formula & space group & case & theory & result & observed \\
\hline
monoclinic zirconia & - & P = 3 GPa & PET-OMAD-S (machine-learned potential) & arithmetic mean of the Voigt and Reuss shear moduli 93.93 GPa; Young's modulus (Voigt–Reuss–Hill average) 236.2 GPa; Voigt-Reuss-Hill Poisson ratio ν_VRH 0.257; vL (polycrystal) 6.911 km/s; transverse sound velocity vt of the polycrystalline aggregate 3.950 km/s; θD^el 581.8 K & ZrO2 (baddeleyite, P21/c) at ambient pressure: shear modulus 97 GPa; ZrO2 (monoclinic, P21/c) at ambient pressure: Young's modulus 245 GPa, Poisson's ratio 0.3 (ceramic); ZrO2 (phase not stated) at ambient pressure: longitudinal speed of sound 7020 m/s (ceramic, sample density 5.70 g/cm3), transverse speed of sound 3660 m/s (ceramic, sample density 5.70 g/cm3) \\
AuCu2In & P-3m1 & - & PET-OMAD-S (machine-learned potential) & arithmetic mean of the Voigt and Reuss shear moduli 24.13 GPa; Young's modulus (Voigt–Reuss–Hill average) 67.59 GPa; second-order elastic constant C11 129.8 GPa; second-order elastic constant C12 99.48 GPa; second-order elastic constant C13 99.84 GPa; second-order elastic constant C33 174.7 GPa & - \\
GaScIn2N4 & R-3m & - & PBEsol & arithmetic mean of the Voigt and Reuss shear moduli 105.7 GPa; Young's modulus (Voigt–Reuss–Hill average) 268.8 GPa; second-order elastic constant C11 351.5 GPa; second-order elastic constant C12 141.2 GPa; second-order elastic constant C13 99.21 GPa & - \\
rock-salt LiCl & Fm-3m & - & PBE & arithmetic mean of the Voigt and Reuss shear moduli 20.39 GPa; Young's modulus (Voigt–Reuss–Hill average) 50.40 GPa; second-order elastic constant C11 51.93 GPa; second-order elastic constant C12 21.77 GPa; second-order elastic constant C44 24.95 GPa; Voigt-Reuss-Hill Poisson ratio ν_VRH 0.236 & shear modulus 20.04 GPa (rock salt, 300 K, Hill average of single-crystal constants, ultrasonic pulse), Young's modulus 47.97 GPa (NaCl structure, polycrystal, 298 K, Voigt-Reuss-Hill average of single-crystal constants, from single-crystal elastic constants), C11 49.3 GPa (cubic, 298 K), C12 22.23 GPa (NaCl type, single crystal, 299 K, adiabatic), C44 24.6 GPa (NaCl structure, single crystal, 298 K, adiabatic, ultrasonic), Poisson's ratio 0.217 (rock salt, 300 K, Hill average of measured single-crystal constants, ultrasonic pulse) \\
cubic Laves phase LaPt2 & - & - & PET-MAD-S 1.6 (machine-learned potential) & arithmetic mean of the Voigt and Reuss shear moduli 39.26 GPa; Young's modulus (Voigt–Reuss–Hill average) 106.9 GPa; second-order elastic constant C11 162.2 GPa; second-order elastic constant C12 111.2 GPa; second-order elastic constant C44 52.38 GPa; Voigt-Reuss-Hill Poisson ratio ν_VRH 0.361 & - \\
TaNb2B6 & R-3m & - & PBE & arithmetic mean of the Voigt and Reuss shear moduli 209.2 GPa; Young's modulus (Voigt–Reuss–Hill average) 507.6 GPa; max. Γ phonon freq. (computed cell) 799.9 1/cm; mixing energy relative to TaB2 and NbB2 in the P6/mmm structure -3.658 meV atom⁻¹; Voigt-Reuss-Hill Poisson ratio ν_VRH 0.213; vL (polycrystal) 8.156 km/s & - \\
AgPd3 & Pm-3m & - & PET-OMAD-S (machine-learned potential) & arithmetic mean of the Voigt and Reuss shear moduli 42.69 GPa; Young's modulus (Voigt–Reuss–Hill average) 117.5 GPa; max. Γ phonon freq. (computed cell) 216.5 1/cm; enthalpy of mixing ΔH_mix with respect to pure Fm-3m silver and Fm-3m palladium 2.956 meV atom⁻¹; Voigt-Reuss-Hill Poisson ratio ν_VRH 0.376; vL (polycrystal) 4.267 km/s & - \\
cubic tin telluride & - & - & PBEsol & arithmetic mean of the Voigt and Reuss shear moduli 31.57 GPa; Young's modulus (Voigt–Reuss–Hill average) 77.57 GPa; second-order elastic constant C11 139.8 GPa; second-order elastic constant C12 1.54 GPa; second-order elastic constant C44 17.53 GPa; Voigt-Reuss-Hill Poisson ratio ν_VRH 0.229 & shear modulus 20.8 GPa (isotropic average of measured elastic constants), Young's modulus 51.2 GPa (ultrasonic pulse echo), C11 109.3 GPa (cubic, 293 K), C12 7.5 GPa (298 K), C44 11.72 GPa (298 K), Poisson's ratio 0.267 (isotropic average of measured elastic constants) \\
zinc-blende CdSe & F-43m & - & PBEsol & arithmetic mean of the Voigt and Reuss shear moduli 15.61 GPa; Young's modulus (Voigt–Reuss–Hill average) 42.62 GPa; second-order elastic constant C11 64.56 GPa; second-order elastic constant C12 46.55 GPa; second-order elastic constant C44 22.56 GPa; max. Γ phonon freq. (computed cell) 183.5 1/cm & CdSe (F-43m): Young's modulus 53 GPa (film, on GaSb (211)B substrate, nanoindentation); CdSe (P63mc): shear modulus 15 GPa (polycrystal, 298 K) \\
cubic potassium bismuthide & - & - & PBEsol & arithmetic mean of the Voigt and Reuss shear moduli 6.84 GPa; Young's modulus (Voigt–Reuss–Hill average) 17.46 GPa; second-order elastic constant C11 16.00 GPa; second-order elastic constant C12 11.57 GPa; second-order elastic constant C44 13.87 GPa & - \\
AuAg2Pd & P-6m2 & - & PET-OMat-S (machine-learned potential) & arithmetic mean of the Voigt and Reuss shear moduli 31.34 GPa; Young's modulus (Voigt–Reuss–Hill average) 86.23 GPa; second-order elastic constant C11 163.2 GPa; second-order elastic constant C12 103.1 GPa; second-order elastic constant C13 82.01 GPa; second-order elastic constant C33 181.5 GPa & - \\
C15 ZrW2 & - & - & PET-OMAD-S (machine-learned potential) & arithmetic mean of the Voigt and Reuss shear moduli 72.58 GPa; Young's modulus (Voigt–Reuss–Hill average) 195.1 GPa; second-order elastic constant C11 292.1 GPa; second-order elastic constant C12 167.2 GPa; second-order elastic constant C44 80.25 GPa; Voigt-Reuss-Hill Poisson ratio ν_VRH 0.344 & - \\
L12 Pt3Sn & Pm-3m & P = 3 GPa & PET-OMAD-S (machine-learned potential) & arithmetic mean of the Voigt and Reuss shear moduli 65.16 GPa; Young's modulus (Voigt–Reuss–Hill average) 177.6 GPa; second-order elastic constant C11 283.5 GPa; second-order elastic constant C12 180.7 GPa; second-order elastic constant C44 76.36 GPa; Voigt-Reuss-Hill Poisson ratio ν_VRH 0.362 & - \\
CoPtNiAl3 & P4mm & - & PET-OMat-S (machine-learned potential) & arithmetic mean of the Voigt and Reuss shear moduli 64.25 GPa; Young's modulus (Voigt–Reuss–Hill average) 171.4 GPa; second-order elastic constant C11 235.2 GPa; second-order elastic constant C12 121.7 GPa; second-order elastic constant C13 157.2 GPa; second-order elastic constant C33 200.6 GPa & - \\
PtSnO2 & R-3m & - & PET-OMat-S (machine-learned potential) & arithmetic mean of the Voigt and Reuss shear moduli 20.43 GPa; Young's modulus (Voigt–Reuss–Hill average) 57.74 GPa; second-order elastic constant C11 113.3 GPa; second-order elastic constant C12 82.92 GPa; second-order elastic constant C13 113.0 GPa; second-order elastic constant C33 278.2 GPa & - \\
perovskite KMgF3 & Pm-3m & - & PBEsol & arithmetic mean of the Voigt and Reuss shear moduli 47.95 GPa; Young's modulus (Voigt–Reuss–Hill average) 118.5 GPa; second-order elastic constant C11 142.1 GPa; second-order elastic constant C12 41.03 GPa; second-order elastic constant C44 46.29 GPa; Voigt-Reuss-Hill Poisson ratio ν_VRH 0.236 & shear modulus 47 GPa (cubic perovskite), C11 138.5 GPa (298 K, ultrasonic pulse superposition), C12 44.1 GPa (298 K, ultrasonic pulse superposition), C44 49.83 GPa, Poisson's ratio 0.234 (perovskite, single crystal, 298 K, Hill average of single-crystal constants, ultrasonic pulse) \\
Ca4S3O & Pm-3m & - & PET-MAD-S 1.6 (machine-learned potential) & arithmetic mean of the Voigt and Reuss shear moduli 47.53 GPa; Young's modulus (Voigt–Reuss–Hill average) 114.8 GPa; max. Γ phonon freq. (computed cell) 298.9 1/cm; Voigt-Reuss-Hill Poisson ratio ν_VRH 0.208; vL (polycrystal) 6.960 km/s; transverse sound velocity vt of the polycrystalline aggregate 4.226 km/s & - \\
layered LiRhO2 & R-3m & (0001) in-plane biaxial strain of -1% & PBEsol & arithmetic mean of the Voigt and Reuss shear moduli 51.60 GPa; Young's modulus (Voigt–Reuss–Hill average) 137.5 GPa; second-order elastic constant C11 260.9 GPa; second-order elastic constant C12 129.3 GPa; second-order elastic constant C13 81.85 GPa & - \\
thortveitite (scandium disilicate) & C2/m & - & PET-OMAD-S (machine-learned potential) & arithmetic mean of the Voigt and Reuss shear moduli 69.82 GPa; Young's modulus (Voigt–Reuss–Hill average) 183.4 GPa; Voigt-Reuss-Hill Poisson ratio ν_VRH 0.314; vL (polycrystal) 8.706 km/s; transverse sound velocity vt of the polycrystalline aggregate 4.536 km/s; θD^el 669.8 K & Young's modulus 229 GPa (beta (type C), ceramic, 300 K, nanoindentation) \\
CdMgSe2 & R3m & - & PET-OMAD-S (machine-learned potential) & arithmetic mean of the Voigt and Reuss shear moduli 13.20 GPa; Young's modulus (Voigt–Reuss–Hill average) 36.36 GPa; second-order elastic constant C11 71.17 GPa; second-order elastic constant C12 40.90 GPa; second-order elastic constant C13 36.23 GPa; second-order elastic constant C33 74.32 GPa & - \\
titanium orthosilicate & I-4m2 & - & PBEsol & arithmetic mean of the Voigt and Reuss shear moduli 93.99 GPa; Young's modulus (Voigt–Reuss–Hill average) 246.6 GPa; second-order elastic constant C11 393.0 GPa; second-order elastic constant C12 126.9 GPa; second-order elastic constant C13 154.7 GPa & - \\
InAl2PAs2 & I-4m2 & - & PET-OMat-S (machine-learned potential) & arithmetic mean of the Voigt and Reuss shear moduli 35.00 GPa; Young's modulus (Voigt–Reuss–Hill average) 88.90 GPa; second-order elastic constant C11 118.9 GPa; second-order elastic constant C12 27.19 GPa; second-order elastic constant C13 48.49 GPa; second-order elastic constant C33 93.80 GPa & - \\
indium monotelluride & Fm-3m & - & PET-OMAD-S (machine-learned potential) & arithmetic mean of the Voigt and Reuss shear moduli 17.02 GPa; Young's modulus (Voigt–Reuss–Hill average) 45.39 GPa; second-order elastic constant C11 77.65 GPa; second-order elastic constant C12 29.17 GPa; second-order elastic constant C44 13.39 GPa; Voigt-Reuss-Hill Poisson ratio ν_VRH 0.333 & - \\
cubic antiperovskite Ca3NSb & - & +2.4% uniaxial strain parallel to [001] & PBEsol & arithmetic mean of the Voigt and Reuss shear moduli 51.35 GPa; Young's modulus (Voigt–Reuss–Hill average) 119.1 GPa; ΔE vs. the undeformed cell 4.619 meV atom⁻¹; axial stress under uniaxial loading (tensile positive) 2.754 GPa; Voigt-Reuss-Hill Poisson ratio ν_VRH 0.160 & - \\